DFT results

We ran r2SCAN+rVV10 on TiNb (space group P-3m1) (superlattice period 2 + 2) and found that its calculated energy band gap is 0.00 eV.
We ran r²SCAN on Pt10CdIn (space group Cmmm) (superlattice period 1 + 1) and found that its average distance from Cd to its 12 nearest neighbors is 2.833 Å.
We ran r²SCAN on ordered Fe2TiSi0.5Ge0.5 (space group P4/nmm) (superlattice period 2 + 2) and found that its ΔH_f is -0.42 eV/atom.
We ran HSE on HfNbS2Te2 (space group P3m1) and found that its density of states within about 0.4 eV of the Fermi energy is 0.393 states/eV per atom.
We ran rev-vdW-DF2 on ordered Hf0.25Zr0.25Ti0.5Te2 (space group P21/m) (superlattice period 2 + 2) (remark: doubtful: the k-mesh, or the interpolation on it, may be too coarse) and found that its density of states within about 0.4 eV of the Fermi energy is 0.460 states/eV per atom.
When LaAu4In (space group F-43m) is calculated with PET-OMat-S (machine-learned potential), the Voigt-Reuss-Hill Poisson ratio ν_VRH is 0.427, the polycrystalline longitudinal elastic wave velocity v_l is 2.939 km/s, the v_t (polycrystal) is 1.051 km/s and the Debye temperature from elastic wave velocities is 127.4 K.
When Mo4IrRhCo2 (space group P4/nmm) (2 + 2 superlattice) is calculated with GGA-PBEsol, the Debye temperature from elastic wave velocities is 478.1 K.
When CdZn2SeTe2 (space group C222) is calculated with r²SCAN, the lattice constant a is 4.245 Å, the b is 7.432 Å, the c-axis lattice parameter is 9.817 Å, the ρ is 6.191 g/cc, the mean nearest-neighbour (NN) spacing is 2.649 Å and the average distance from Cd to its 4 nearest neighbors is 2.834 Å.
When ErPS4 (space group I41/amd) is calculated with r2SCAN0, the net magnetic moment μ is 0.50 Bohr magnetons per atom.
When NbIrSi (space group F-43m) is calculated with LDA, the bulk modulus is 226 GPa.
When BaSrRuNbO6 (space group R-3m) (superlattice period 2 + 2) is calculated with GGA-PBEsol, the volume per atom is 12.7 Å³/atom.
We ran GGA-PBEsol on ZrTiMn2Co2Ga2 (space group P-4m2) (2 + 2 superlattice) and found that its ΔH_f is -0.31 eV/atom.
When ordered Hf0.5Zr0.5Si0.5Ge0.5Se4 (space group P2) (superlattice period 2 + 2) is calculated with GGA-PBEsol, the ΔH_f is -0.67 eV/atom.
We ran GGA-PBEsol on ordered AlAs0.5P0.5 (space group P-6m2) (superlattice period 3 + 3) and found that its ΔH_f is -0.33 eV/atom.
We ran vdW-DF on VZnAl2 (space group I-4m2) and found that its density of states within about 0.4 eV of the Fermi energy is 0.597 states/eV per atom.
We ran r²SCAN on Ga4PN2Sb (space group I-4) and found that its effective mass of electrons is 0.09 mₑ.
When ZrGeO4 (space group Cmmm) is calculated with TASK, the effective mass of electrons is 0.43 mₑ.
We ran AM05 on Zr2CuAsP (space group P3m1) (superlattice period 4 + 4) and found that its calculated energy band gap is 0.00 eV.
We ran mBEEF on FeRuN4 (space group P21212) (superlattice period 2 + 2) and found that its volume per atom is 8.3 Å³/atom.
When TaTi (space group P4/mmm) (superlattice period 3 + 3) is calculated with r²SCAN, the ρ is 10.80 g/cc, the mean nearest-neighbour (NN) spacing is 2.830 Å, the lattice constant a is 3.360 Å, the c-axis lattice parameter is 9.353 Å, the average distance from Ta to its 8 nearest neighbors is 2.866 Å and the average distance from Ti to its 8 nearest neighbors is 2.817 Å.
When CaMgNbN3 (space group C2) is calculated with HSE, the average distance from Nb to its 5 nearest neighbors is 2.048 Å.
When Nb2AsP (space group Cm) is calculated with PET-MAD-S 1.6 (machine-learned potential), the ΔH_f is -0.95 eV/atom.
When rock salt InSe (space group Fm-3m) is calculated with LDA, the density of states within about 0.4 eV of the Fermi energy is 0.440 states/eV per atom.
When NaLiSc2S4 (space group P3m1) (2 + 2 superlattice) is calculated with HSE, the median optical excitation energy is 6.433 eV.
We ran HSE on CsRbKCu3AsP (space group R3m) (superlattice period 2 + 2) and found that its calculated energy band gap is 2.08 eV.
When a 2D form of SnZnS2 (180°-twisted bilayer, S-on-S stacking) is calculated with HSE, the density of states within about 0.2 eV of the Fermi energy is 0.175 states/eV per atom.
When Ir3Ge2 (space group P-3m1) is calculated with GGA-PBEsol, the density of states within about 0.4 eV of the Fermi energy is 0.256 states/eV per atom.
Experimentally, NiFe (alloy, Fm-3m) has a saturation moment per atom of 1.64 μB (magnetic induction). When L10 NiFe is calculated with r2SCAN-L, the net magnetic moment μ is 1.62 Bohr magnetons per atom.
When LaTaFeSn2 (space group Cmme) (superlattice period 1 + 1) is calculated with SevenNet-l3i5 (machine-learned potential), the ΔH_f is -0.17 eV/atom.
We ran GGA-PBEsol on HfPdNiGa (space group F-43m) and found that its ΔH_f is -0.64 eV/atom.
When LaZrP2 (space group R-3m) is calculated with PET-OMat-S (machine-learned potential), the bulk modulus is 97 GPa.
We ran SevenNet-0 (machine-learned potential) on Co2CuAl3 (space group Cmmm) and found that its ΔH_f is -0.51 eV/atom.